crystal  symmetry  case  experiment  theory  remark  result
LaCuZn2Si  Imm2  -  -  SOGGA  -  volume 17.5 Å³/atom
monoclinic In2NaKAs2  #8  1 + 1 superlattice  -  HSE06  -  density 4.164 g/cm³; mean distance to the nearest neighbour 2.873 Å; lattice constant a 10.88 Å; lattice constant b 4.288 Å; lattice constant c 7.679 Å; β of the conventional cell 100.6 °
Mg4S2SeTe  P-4m2  -  -  GLLB-SC  -  hole mass (harmonic mean over directions) 0.695 m_e
cubic AlV3  #223  -  a = 4.83 Å (X-ray powder diffraction)  GGA-PBEsol  -  lattice constant a 4.764 Å; density 5.524 g/cm³; mean distance to the nearest neighbour 2.452 Å; mean distance from Al to its 12 nearest neighbours 2.663 Å
rhombohedral InSc3Se6  #146  -  -  PET-OMat-S (machine-learned potential)  -  shear modulus (Hill average) 24.72 GPa; Young's modulus (Hill average) 65.46 GPa; elastic constant C11 95.42 GPa; elastic constant C12 44.76 GPa; elastic constant C13 45.94 GPa; elastic constant C33 93.68 GPa
trigonal AlAuS2  #156  -  -  HSE06  -  energy of formation -0.66 eV/atom
monoclinic Co2Rh2RuAg  #6  2 + 2 superlattice  -  r²SCAN  doubtful: it includes the strain energy of another functional's geometry  energy of formation 0.21 eV/atom
U2CuNiP4  P-4m2  1 + 1 superlattice  -  PET-OMat-S (machine-learned potential)  -  energy of formation -0.74 eV/atom
Cd3Hg3S4Se2  P1  1 + 1 superlattice  -  TASK  -  onset of strong absorption (10 per μm) 2.395 eV; reflectance at 589 nm 20.22 %; refractive index at 589 nm 2.584; extinction coefficient at 589 nm 0.333; refractive index at 193 nm 2.384; extinction coefficient at 193 nm 0.714
trigonal TaSeS  #156  3 + 3 superlattice  TaSeS (1T, P-3m1): band gap = 0 eV (a metal, no gap)  r²SCAN+D3(BJ)  -  theoretical band gap 0.00 eV
hexagonal Zr2Hf2C2SeS  #187  3 + 3 superlattice  -  r²SCAN  -  volume 15.7 Å³/atom
orthorhombic IrTiZr  #74  -  -  GAM  -  energy of formation -0.64 eV/atom